{"formula": "In2Al2SSe3", "sg": "Pm", "xc": "r2SCAN+D3(BJ)", "directional harmonic mean hole mass ⟨1/m_h*⟩⁻¹ [m_e]": 0.421, "modulus of rigidity (Hill average) [GPa]": 16.99, "aggregate Young's modulus Y (VRH) [GPa]": 42.53, "isotropic Poisson ratio (VRH)": 0.251}
{"formula": "Sc₂BiS (scandium bismuth sulfide)", "sg": "R3̄m", "xc": "MACE-MPA-0 (machine-learned potential)", "lowest Γ-point phonon frequency excluding acoustic modes (imaginary reported as negative) [cm⁻¹]": 112.3}
{"formula": "Hf₅TiC₆ (hafnium titanium carbide)", "sg": "P3̄m1", "case": "Bᵢ⁰, 36 atoms/cell", "xc": "DFT (r2SCAN)", "density of states N(E) averaged over approximately E_F ± 0.4 eV [states/eV per atom]": 0.182}
{"formula": "Nb₃S₄ (niobium sulfide)", "sg": "P6₃/m", "case": "P(S) (6-fold site), 1-in-16 replacement", "xc": "PET-OMat-S (machine-learned potential)", "ΔE_sub [eV]": 0.4}
{"formula": "MgCdHgTe₃ (magnesium cadmium mercury telluride)", "sg": "Cm", "xc": "DFT (r2SCAN)", "unit cell dimension a [Å]": 15.30, "unit-cell parameter b [Å]": 4.631, "cell length c [Å]": 6.514}
{"formula": "Nb₃Ge₂ (niobium germanide)", "sg": "P4/mbm", "xc": "DFT (r2SCAN)", "heat of formation [eV per atom]": -0.5}
{"formula": "CaCo₂P₂ (calcium cobalt phosphide)", "sg": "P3₂21", "case": "Rh(Co) (site 2 of 2), 1-in-12 replacement", "xc": "r2SCAN+rVV10", "ΔE_sub [eV]": -0.5}
{"formula": "orthorhombic copper germanate", "case": "Pt(Ge), 1-in-8 replacement", "experiment": "undoped CuGeO3 (orthorhombic chain germanate, Pmma): band gap 3.5 eV (optical absorption)", "xc": "HSE06+D3(BJ)", "remark": "not the ground state", "theoretical largest spacing between adjacent energy levels near the Fermi level [eV]": 2.031, "theoretical energy separation between the highest filled and lowest empty states [eV]": 2.031, "cell spin magnetic moment [μB]": 8, "largest atomic spin magnetic moment [μB]": 0.772}
{"formula": "BaInTeO₆", "sg": "P312", "case": "Inᵢ⁰, 27-atom simulation cell, with respect to the elemental phases", "xc": "DFT (r2SCAN)", "energy of formation [eV]": -7.0}
{"formula": "InAl₄P₃As₂", "sg": "Imm2", "xc": "hybrid DFT (HSE06)", "theoretical energy band gap [eV]": 2.2}
{"formula": "intermetallic Sc₃Au₂CuZn₃", "sg": "P31m", "case": "Hᵢ⁰, 27 atoms/cell", "xc": "DFT (r2SCAN)", "density of states N(E) averaged over approximately E_F ± 0.4 eV [states/eV per atom]": 0.579}
{"formula": "BaSrH₂Br₄", "sg": "Pm", "xc": "vdW-DF2", "theoretical energy band gap [eV]": 4.4}
{"formula": "Sc₆As₂P₃S", "sg": "P1̄", "case": "Y(Sc) (next to 1 As, 3 P and 2 S), 1-in-18 replacement", "xc": "DFT (PBEsol)", "ΔE_sub [eV]": -0.2}
{"formula": "KZnP (potassium zinc phosphide)", "case": "(112̄0)-oriented slab, ca. 8 Å thick, outermost potassium exchanged for rubidium", "xc": "N12", "IP [eV]": 3.2}
{"formula": "L12 TaCo₃", "sg": "Pm3̄m", "case": "Mn(Co), 1-in-24 replacement", "xc": "DFT (PBEsol)", "ΔE_sub [eV]": 0.5}
{"formula": "intermetallic Mg₅AuZn₂", "sg": "Fmmm", "case": "Auᵢ⁰, 32 atoms/cell", "xc": "DFT (r2SCAN)", "density of states N(E) averaged over approximately E_F ± 0.4 eV [states/eV per atom]": 0.297}